Computed values

When CrRuZn (I4mm) is calculated with DFT (r2SCAN), the net spin moment is 0.0 Bohr magnetons per atom.

When C10H6I2 (Cc) is calculated with r²SCAN+rVV10, the splitting of the top two valence bands is 0.09 eV.

We ran DFT (r2SCAN) on WIr5 (Cmmm) (remark: metallic, and in good metals electrons carry most of the heat) and found that its bulk modulus divided by modulus of rigidity is 1.65, its speed of sound (longitudinal) is 5.50 km/s, its sound velocity vT (shear mode) is 3.19 km/s, its average sound speed v_avg is 3.54 km/s, its Debye characteristic temperature is 433 K and its minimal lattice thermal conductivity (k_min) is 1.1 W/m·K.

We ran DFT (r2SCAN) on CuPuF5 (C2/c) and found that its Js is 0.42 T and its spin polarization at the Fermi level is 100 %.

We ran DFT (r2SCAN) on CaRhIr2B2 (Cmmm) and found that its imaginary part of the interband dielectric function at 0.5 eV is 31, its imaginary part of the interband dielectric function at 0.75 eV is 22, its imaginary part of the interband dielectric function at 1 eV is 24, its imaginary part of the interband dielectric function at 1.25 eV is 17, its imaginary part of the interband dielectric function at 1.5 eV is 13 and its imaginary part of the interband dielectric function at 2 eV is 14.

We ran r²SCAN+rVV10 shifted to the HSE06 gap on Tl3YBi2Se6 (C2/m) and found that its real part of the refractive index for E ∥ b at 589 nm is 4.47, its refractive index nearly perpendicular to (100) at a wavelength of 589 nm is 4.48 and its n(589 nm) at 4° from c is 4.70.

When PbTiO3 (C2/m) is calculated with r²SCAN+rVV10 (remark: elastically unstable), the mass density is 6.57 g/cm3. Experimentally, PbTiO3 (tetragonal perovskite, P4mm) has a density of 7.97 g/cm³.

We ran r²SCAN shifted to the HSE06 gap on AgP4N7 (Pmn21) and found that its index of refraction along a at a wavelength of 589 nm is 2.09, its real part of the refractive index for E ∥ b at 589 nm is 2.05 and its refractive index nc at 589 nm is 2.05.

We ran DFT (r2SCAN) on PaCu4Al2 (I4/mmm) and found that its bare intraband plasma frequency ħω_p is 3.15 eV, its smallest principal value of unscreened ħω_p is 2.50 eV, its lowest bulk plasmon energy is 15.33 eV, its αs (opaque sample) is 42 %, its daylight transmittance of a 10 nm film is 18 % and its width of the hyperbolic frequency range is 0.00 eV.

We ran DFT (r2SCAN) on CaPtSi (P21/c) and found that its shear modulus μ is 35.7 GPa, its Young's modulus E is 90.6 GPa, its Poisson's coefficient ν is 0.27, its mass density is 7.33 g/cm3, its bulk modulus is 61.6 GPa and its universal elastic anisotropy index is 0.85.

We ran r²SCAN+U on CaLa2CrO6 (P-1) and found that its energy above the convex hull is 56 meV atom⁻¹ and its mass density is 5.88 g/cm3.

When La5Y3 (Pmmm) is calculated with DFT (r2SCAN), the enthalpy of formation is 0.0 eV/atom.

We ran hybrid DFT (HSE06) on C8H12CuN4O6V2 (P21/c) and found that its calculated smallest valence-to-conduction band separation at the same k-point is 3.10 eV.

We ran r²SCAN+rVV10 on TlTcCl4 (P-1) and found that its conduction-band effective mass is 2.80 m₀.

When Ca6Te5 (C2/m) is calculated with r²SCAN+SOC, the spin splitting ΔEVB is 0.00 meV, the valence-band spin-splitting coefficient α is 0.00 eV Å, the spin-orbit-induced spin splitting in the conduction band is 0.00 meV and the spin-splitting strength α in the conduction band is 0.00 eV Å.

We ran DFT (r2SCAN) on Ti2FeRh (P4/mmm) (remark: metallic, and in good metals electrons carry most of the heat) and found that its bulk modulus divided by modulus of rigidity is 2.25, its speed of sound (longitudinal) is 6.05 km/s, its sound velocity vT (shear mode) is 3.20 km/s, its average sound speed v_avg is 3.57 km/s, its Debye characteristic temperature is 442 K and its minimal lattice thermal conductivity (k_min) is 1.2 W/m·K.

When AgF2 (Pbcn) is calculated with r²SCAN+rVV10, the maximum spin moment within an atomic sphere is 0.47 μ_B, the mean spin splitting ⟨ΔEs⟩ of the filled bands (topmost 1 eV) is 0.009 eV, the mean spin splitting ⟨ΔEs⟩ of the empty bands (lowest 1 eV) is 0.010 eV and the energy change from the most favourable altermagnetic order to the most favourable competing order is 0.1 meV per magnetic atom. Measurements on AgF2 (Pbca) find an ordered moment of 0.7 μB (for Ag).

When Ca2FeAuN (P4/mmm) is calculated with DFT (r2SCAN), the Fe–N nearest-neighbor distance is 1.83 Å, the Ca–N nearest-neighbor distance is 2.51 Å and the Ca–Au nearest-neighbor distance is 3.11 Å.

We ran DFT (r2SCAN) on CoMn2S4 (C2/m) and found that its mean Co Bader volume is 10.2 Å^3, its mean Mn Bader volume is 9.8 Å^3 and its mean S Bader volume is 21.4 Å^3.

We ran DFT (r2SCAN) on BaAl2 (C2/m) and found that its CIE L* is 75, its CIELAB a* is -2, its yellowness (b*) is -4 and its C* value in CIELAB color space is 5.

When Lu3Ni2Ge3 (Cmcm) is calculated with DFT (r2SCAN), the electron occupation of the 4s subshell per germanium atom is 1.3, the centre of gravity of the occupied Ge 4s states with respect to the Fermi energy is -9.15 eV, the electron occupation of the 4p subshell per germanium atom is 3.1 and the centre of gravity of the occupied Ge 4p states with respect to the Fermi energy is -3.18 eV.

We ran r²SCAN+U shifted to the HSE06 gap on Tl2PbNiF6 (Pmmn) and found that its direct optical absorption onset E_onset at 1 μm⁻¹ is 4.83 eV, its calculated E_onset − Eg is 0.17 eV, its direct optical absorption onset E_onset at 10 μm⁻¹ is 5.40 eV, its direct-transition absorption coefficient α(589 nm) is 0.00 per μm and its theoretical maximum power conversion efficiency of a 0.5 μm thick solar cell from direct absorption is 0.0 %.

We ran DFT (r2SCAN) on Ba2NiCuAs2 (P-6m2) and found that its CIE L* is 65, its CIELAB a* is -4, its yellowness (b*) is 9 and its C* value in CIELAB color space is 10.

We ran DFT (r2SCAN) on Zr6RuSb2 (P-62m) and found that its 400–700 nm absorption cross section per volume of a sphere in water in the small-particle limit is 15 μm²/μm³ and its 700–1350 nm absorption cross section per volume of a sphere in water in the small-particle limit is 4.9 μm²/μm³.